[PBEsol] TaNbCo4 in F-43m, spins ferromagnetic: magnetic moment = 0.00 μB per atom
[vdW-DF-cx] stannite-type Cu₂MnSnS₄, (001)-plane biaxial strain: +2.25%: magnetic moment = 0.60 μB per atom; vs experimental value: unstrained Cu2MnSnS4 (I-42m): saturation moment per atom 0.5875 μB (in a saturating field, 1.4 K, vibrating-sample magnetometry)
[PBE] Cu2 O4 Sn1 Zn1 in P3̄m1, (0001)-plane biaxial strain: -0.8% (remark: doubtful: the smearing may have much effect on the result): magnetic moment = 0.00 μB per atom
[r2SCAN+rVV10] Co1 Na2 O4 Sn1 in C2/m, (001)-plane biaxial strain: +1%: magnetic moment = 0.38 μB per atom
[PBE+U] As1 Ni1 O6 Sr2 in Fm3̄m: magnetic moment = 0.00 μB per atom
[SCAN] Ni1 P1 S3 in C2/m, (001)-plane biaxial strain: -1%: magnetic moment = 0.00 μB per atom
[PBE] Co1 Cs2 F6 Na1 in R3̄m, (0001)-plane biaxial strain: +0.5%: magnetic moment = 0.21 μB per atom
[PBE] Co5Cu3 in Fmm2, -1.5% biaxial strain in the (010) plane: magnetic moment = 0.99 μB per atom
[PBEsol] Co1 Pd1 in R3̄m, at 3 GPa: magnetic moment = 1.07 μB per atom; vs experimental value: Co1 Pd1 (phase not stated) at ambient pressure: saturation moment per atom 1.16 μB
[PBE+U] Mn1 O5 Sr3 in I4/mcm: magnetic moment = 0.00 μB per atom
[PBEsol] Bi1 Fe2 O6 Ti1 in R3, (0001)-plane biaxial strain: +3%: magnetic moment = 0.00 μB per atom
[PBE+U] Ba1 C2 Fe2 O7 in Cmcm: magnetic moment = 0.00 μB per atom
[PBE] Ba1 O6 Ru2 Sr1 in P4/mmm (remark: doubtful): magnetic moment = 0.36 μB per atom
[r2SCAN] BaScVO4 in Cmcm: magnetic moment = 0.00 μB per atom
[PW91] Ga1 O6 V3 in R3: magnetic moment = 0.20 μB per atom
[PBE+U] Gd3Hg4Ge in I4/mcm: magnetic moment = 2.80 μB per atom